Computed values

crystal & symmetry & case & method & remark & volume [Å³ per atom] & lab value \\
\hline
rhombohedral ULi$_{6}$O$_{6}$ & No. 166 & uniaxial strain ε = +3% along [1$\bar{1}$00] & DFT (PBEsol) & - & 12 & unstrained ULi6O6 (R-3m): volume = 11.35 Å³/atom (diffraction) \\
tetragonal Au$_{3}$Li$_{4}$Sb & No. 139 & - & DFT-LDA & - & 15 & - \\
Ga6NP4As & P3m1 & - & DFT (r2SCAN) & - & 19 & - \\
KSbI4 & C2/m & -0.75% biaxial strain in the (100) plane & r2SCAN+D3(BJ) & - & 43 & - \\
orthorhombic Cr$_{4}$V$_{3}$Si & No. 47 & - & DFT (r2SCAN) & - & 12 & - \\
monoclinic Mn$_{2}$TaAl$_{5}$Ti & No. 8 & - & DFT (r2SCAN) & - & 14 & - \\
orthorhombic SnSTe & No. 39 & - & rev-vdW-DF2 & - & 27 & - \\
tetragonal CoFeV$_{10}$ & No. 139 & - & DFT (PBEsol) & - & 12 & - \\
trigonal AlRbSe$_{2}$O$_{8}$ & No. 164 & at a pressure of 8 GPa & CHGNet 0.3.0 (machine-learned potential) & - & 14 & - \\
orthorhombic NaSbO$_{3}$ & No. 63 & uniaxial strain ε = -2% along [010] & DFT (PBEsol) & - & 11 & unstrained NaSbO3 (R-3): volume = 12.92 Å³/atom (diffraction) \\
monoclinic C$_{5}$H$_{8}$Te$_{3}$ & No. 15 & at a pressure of 4 GPa & r2SCAN+rVV10 & - & 12 & - \\
MgHg3STe3 & Amm2 & - & N12 & - & 32 & - \\
Ru2NiSn3 & Cmmm & - & DFT (PBEsol) & - & 18 & - \\
orthorhombic C$_{4}$H$_{6}$I$_{2}$N$_{2}$Zn & No. 63 & at a pressure of 2 GPa & rVV10 & - & 15 & C4H6I2N2Zn (Cmcm) at ambient pressure: volume = 17.37 Å³/atom (220 K, diffraction) \\
tetragonal Ni$_{8}$W & No. 139 & - & DFT (PBEsol) & - & 11 & - \\
Sr2Ta2O7 & Cmc21 & +1.5% uniaxial strain along [010] & DFT (PBEsol) & - & 14 & unstrained Sr2Ta2O7 (Cmc21): volume = 13.84 Å³/atom (diffraction) \\
wurtzite MgSe & No. 186 & uniaxial strain ε = -2.25% along [11$\bar{2}$0] & DFT (r2SCAN) & - & 26 & - \\
trigonal W$_{2}$SnO$_{8}$ & No. 164 & - & r2SCAN+D3(BJ) & - & 16 & - \\
PtSSe & R-3m & R-3m order with 25% unlike pairs & rev-vdW-DF2 & - & 20 & - \\
rhombohedral Ag$_{2}$LiPCl$_{6}$ & No. 146 & - & rev-vdW-DF2 & - & 32 & - \\
orthorhombic Pt$_{2}$InYO$_{7}$ & No. 74 & - & hybrid DFT (HSE06) & - & 12 & - \\
monoclinic Cu$_{3}$CdPd & No. 15 & - & DFT (PBEsol) & - & 14 & - \\
monoclinic Cu$_{2}$GeSe$_{3}$ & No. 9 & - & DFT (PBEsol) & - & 21 & volume = 21.48 Å³/atom (293 K, diffraction) \\
tetragonal In$_{2}$NBi & No. 129 & - & SevenNet-l3i5 (machine-learned potential) & - & 23 & - \\
1T-TiSe$_{2}$ & No. 164 & P = 4 GPa, initial space group P$\bar{3}$c1 & r2SCAN+D3(BJ) & - & 20 & TiSe2 (P-3m1) at ambient pressure: volume = 21.60 Å³/atom (diffraction) \\
monoclinic Ga$_{2}$SeS & No. 10 & uniaxial strain ε = -0.5% along [010] & DFT (PBEsol) & - & 21 & - \\
orthorhombic Ga$_{2}$ZnPo$_{4}$ & No. 40 & - & PET-MAD-S 1.6 (machine-learned potential) & - & 33 & - \\
Ir2Co5 & R-3m & +2.25% biaxial strain in the (0001) plane & DFT (PBEsol) & - & 12 & - \\
tetragonal Sn$_{7}$Ir$_{2}$Ca & No. 139 & - & r2SCAN+rVV10 & - & 23 & - \\
ZrMnGe & I4/mmm & - & DFT-LDA & doubtful & 15 & - \\
tetragonal PbNi$_{6}$Cr & No. 123 & - & DFT (PBEsol) & - & 12 & - \\
tetragonal LiMgBa$_{6}$ & No. 139 & - & DFT (PBEsol) & - & 50 & - \\